Computed values

[DFT-PBEsol] C40 TiSi2 (space group P6222): formation energy per atom = -0.66 eV/atom [expt.: TiSi2 (Fddd): formation enthalpy -160 kJ/mol (mass spectrometry)]
[PET-OMat-S (machine-learned potential)] Co12NiPtRh2 (space group I4/mmm): formation energy per atom = 0.02 eV/atom
[DFT-HSE06] OZn2Zr3 (space group P4132) (remark: doubtful: it includes the strain energy of another functional's geometry): formation energy per atom = -1.06 eV/atom
[DFT-HSE06] Ti4AlN3 (space group P63/mmc): formation energy per atom = -1.58 eV/atom
[DFT-HSE06] CdSn3Te4 (space group Pm-3m) (remark: doubtful: it includes the strain energy of another functional's geometry): formation energy per atom = -0.30 eV/atom
[DFT (LDA)] Al4FeGa2Y2 (space group I4/mmm) (remark: doubtful: it includes the strain energy of another functional's geometry): formation energy per atom = -0.51 eV/atom
[DFT (LDA)] AgNi3SbSn2 (space group Cm) (remark: doubtful: it includes the strain energy of another functional's geometry): formation energy per atom = -0.05 eV/atom
[DFT (LDA)] AlHf4Ni (space group P4/mcc) (remark: doubtful: it includes the strain energy of another functional's geometry): formation energy per atom = -0.27 eV/atom